Computed values

α-TcCl3, Te_Cl defect (site 2 of 3), site fraction 1/18 by r2SCAN+rVV10 (remark: doubtful: the cells may be in different spin or electronic states, so their differences needn't come from the stated change) => theoretical widest gap near the Fermi level 0.511 eV, theoretical gap between filled and empty levels 0.511 eV
HfZr5N5 [C2/m], (100) surface, 14.5 Å film by DFT-PBEsol => density of states within about 0.2 eV of the Fermi level 0.466 states/eV per atom
barium magnesium zinc germanide (Ba4Mg3ZnGe4) [Imm2] by DFT-r2SCAN => mean distance from Mg to its 3 nearest neighbours 2.702 Å
In3AlSb4 [P-1], neutral H interstitial, 32-atom cell by DFT-HSE06 => density of states within about 0.4 eV of the Fermi level 0.464 states/eV per atom
Sc-Pd compound Sc3Pd2 [P4/mmm], (110) facet, 9.2 Å thick layer by vdW-DF3-opt2 => theoretical band gap 0.00 eV
hafnium iridium rhodium arsenide (Hf2IrRhAs2) [P-4m2] by PET-OMat-S+D3(BJ) (machine-learned potential) => bulk modulus 162 GPa
Au6Ag2In [C2/m], (010) surface, 8.3 Å film by DFT-HSE06 (remark: doubtful: it includes the strain energy of another functional's geometry) => surface energy 0.90 J/m2
Fe-Co compound Fe3Co4 [I4/mmm] by AM05 => theoretical band gap 0.00 eV
Cu2ZnGeTe4 [C2] by DFT-r2SCAN => volume 27.1 Å³/atom
Hf-Cu-Al compound HfCu2Al [P63/mmc] by DFT-PBEsol => bulk modulus 147 GPa
AlGa3NPAs2 [Cm] by PET-MAD-S 1.6 (machine-learned potential) => bulk modulus 87 GPa
AgNCO [R-3], Fe_Ag defect, site fraction 1/6 by SCAN+rVV10 (remark: doubtful: it includes the strain energy of another functional's geometry) => substitution energy 0.13 eV
α-SrGeP2O8, H_i (q = 0) defect, periodic cell with 48 atoms by MS-B86bl => net spin moment of the cell 1 μB, largest spin moment on one atom 0.436 μB
cesium potassium oxide (CsKO2) [C2/c], V_Cs (q = 0) defect, periodic cell with 32 atoms by TASK => net spin moment of the cell 1 μB
CuIn3P2S2 [P-4m2] by N12 => theoretical widest gap near the Fermi level 0.236 eV, theoretical gap between filled and empty levels 0.236 eV
Yb-In compound YbIn [Pm-3m] by DFT-r2SCAN => lattice constant a 3.771 Å; vs measured: a = 3.808 Å (diffraction)
sodium chloride (NaCl) [Immm], S_Cl defect, +0.75% biaxial strain in the (110) plane, 1/16 doping by DFT-PBEsol => net spin moment of the cell 0.998 μB, largest spin moment on one atom 0.479 μB
Hf5Co2Sb [Fmmm] by PBEsol+DMFT => largest lasting moment of a d shell in the paramagnet 0.105 μB, largest instantaneous moment of a d shell 1.456 μB
hafnium titanium carbide (HfTi3C2) [P-3m1], V_Hf (q = 0) defect, periodic cell with 36 atoms by DFT-r2SCAN => mean outward shift of the defect site's first shell of neighbours 0.068 Å, largest shift of a host atom 0.093 Å
Ni-Al compound NiAl6 [R-3], V_Al (q = 0) defect, Ni-rich limit, 63-atom supercell by DFT-HSE06 (remark: doubtful: it includes the strain energy of another functional's geometry) => formation energy 0.54 eV
As2Se5 [Fdd2], Sb substituting for Se (next to 1 As and 1 Se), 1 in 20 by DFT-HSE06 (remark: doubtful: it includes the strain energy of another functional's geometry) => substitution energy 1.09 eV
InGeTe [R-3m], sheet, 1 layer by optB86b-vdW => theoretical band gap 0.15 eV
strontium yttrium platinum phosphide (SrYPt2P2) [P-3m1], B_i (q = 0) defect, 24-atom supercell, elemental reference states by DFT-r2SCAN => formation energy 1.89 eV
M-GdNbO4, Ru_Nb defect, site fraction 1/4 by DFT-PBEsol => lattice constant a 6.988 Å, lattice constant b 11.03 Å, lattice constant c 5.047 Å, change in volume per atom -0.759 %